Simulation summary

ScBa2NbO6 (P4/mmm) by PBEsol → mean atomic volume 13.9 Å3/atom
hexagonal Na3Sb, (0001)-plane biaxial strain: +1.5% by PBE+D3(BJ) → strain-induced change in total energy 2.393 meV per atom, average in-plane stress (σxx + σyy)/2 (tensile > 0) 0.887 GPa
IrCuAl6 (P-6m2), at 1.5 GPa by PBE → cell length a 4.322 Å, lattice parameter c 7.632 Å, density ρ 5.616 g/cm³, average distance from each atom to its closest neighbor 2.497 Å, shortest Ir–neighbor distance in the first coordination shell 2.496 Å, distance from Ir to its farthest first-shell neighbor 2.828 Å
CoPtNi2Si4 (Pm), +2% uniaxial strain along [001], other dimensions held by r2SCAN → density of states within about 0.2 eV of the Fermi energy 0.274 states/eV per atom, strain-induced change in total energy 4.395 meV per atom, longitudinal stress in uniaxial tension (+) or compression (−) 5.675 GPa
GeHf5N8 (I-4) by PBE → calculated lowest direct band-gap energy E_dir 1.831 eV
LiCaAlP2 (Pmmm), (001)-plane biaxial strain: -2.25% by LDA → mean atomic volume 22.6 Å3/atom
Ba2HfZrO6 (P4/mmm) by PBEsol → density ρ 7.318 g/cm³, average distance from each atom to its closest neighbor 2.254 Å, cell length a 4.172 Å, lattice parameter c 8.347 Å, average distance from the Ba site to its 12 nearest neighbors 2.951 Å
TiHf2NbO8 (Cmm2) by HSE06 → largest atomic spin magnetic moment 0.805 μB
Al5As2Sb3 (I-4m2), +1.5% (001) biaxial strain, out-of-plane dimension fixed by HSE06 → calculated Eg 1.46 eV
6H-ZnS (P6_3mc), -4.5% uniaxial deformation along [0001] by PBE → mean atomic volume 19.7 Å3/atom [expt.: unstrained ZnS (10-layer polytype, P63mc): volume 19.76 Å³/atom (diffraction)]
SnGe (F-43m) by PBE → density of states within about 0.2 eV of the Fermi energy 0.039 states/eV per atom
HfGeO4 (Cmmm), -2.4% (010) biaxial strain, out-of-plane dimension fixed by MACE-MPA-0 (machine-learned potential) → strain-induced change in total energy 25.20 meV per atom, average in-plane stress (σxx + σyy)/2 (tensile > 0) -15.96 GPa
IrOTe (P3m1) by PBEsol → ΔHf -0.01 eV/atom
Ce3ZrO8 (C2/m), at p = 5 GPa by PBE → calculated Eg 2.11 eV
Nb2S3Se (P3m1) by PBE+D3(BJ) → mean atomic volume 19.3 Å3/atom
La2ScAlO6 (I4/m), +1.6% (001) biaxial strain, out-of-plane dimension fixed by PBEsol → average distance from each atom to its closest neighbor 2.045 Å, shortest Al–neighbor distance in the first coordination shell 1.881 Å, distance from Al to its farthest first-shell neighbor 1.951 Å
W2GeSi3 (Imma), at 1.5 GPa by PBE → mean atomic volume 14.0 Å3/atom
PHF2 (P212121), -2.25% biaxial strain in the (001) plane, other dimensions held by r2SCAN+D3(BJ) (remark: doubtful) → average electron effective mass 0.70 m_0
GaAl2BSb4 (Pm) by PBE → density ρ 4.789 g/cm³, average distance from each atom to its closest neighbor 2.503 Å, cell length a 6.966 Å, cell parameter along the b axis 4.194 Å, lattice parameter c 7.377 Å, interaxial angle β in the conventional cell 90.11 deg
pyrophanite (MnTiO3) (R-3), lattice fixed to that of ZnTiO3 by PBEsol → magnetic moment per atom 1.00 μB per atom
bcc Cu by PW91 (remark: doubtful: it includes the strain energy of another functional's geometry) → relative energy vs. the I4/mmm polymorph 2.76 meV per atom
HfZrGe2O8 (P2) by r2SCAN → cell length a 4.648 Å, cell parameter along the b axis 5.513 Å, lattice parameter c 5.028 Å, density ρ 6.999 g/cm³, average distance from each atom to its closest neighbor 1.913 Å, interaxial angle β in the conventional cell 90.58 deg
AgAlO2 (P63/mmc) by PBEsol → cell length a 2.882 Å, lattice parameter c 12.18 Å, density ρ 6.324 g/cm³, average distance from each atom to its closest neighbor 1.962 Å, shortest Ag–neighbor distance in the first coordination shell 2.088 Å, distance from Ag to its farthest first-shell neighbor 2.088 Å [expt.: a = 2.896, c = 12.219 Å (2H, single crystal, X-ray diffraction)]
MgZn7O8 (Pm) by PBE → mean atomic volume 12.4 Å3/atom
Co9S8 (Fm-3m), (001)-plane biaxial strain: -2% by r2SCAN → mean atomic volume 13.2 Å3/atom [expt.: unstrained Co9S8 (Fm-3m): volume 14.39 Å³/atom (diffraction)]
YScAlN3 (Imm2) by PBE (remark: doubtful) → average electron effective mass 0.28 m_0
KBiSn2O6 (Amm2), -1% uniaxial deformation along [010] by LDA → reciprocal of the direction-averaged inverse hole effective mass 1.596 m_0
AsTaO4 (Cmmm) by PBEsol (remark: without LO-TO splitting) → highest optical phonon frequency at Γ 733 cm^-1
Ge4SSe2Te (Pm) by rev-vdW-DF2 → calculated lowest direct band-gap energy E_dir 0.707 eV
K3Na3Cu6As4 (Cm) by PBE+D3 (remark: doubtful) → average electron effective mass 0.31 m_0
D022 TaAl3 by PBEsol → mean atomic volume 15.6 Å3/atom [expt.: volume 15.75 Å³/atom (293 K, diffraction)]
MgSc2N2F2 (F-43m) by PBE → ΔHf -2.22 eV/atom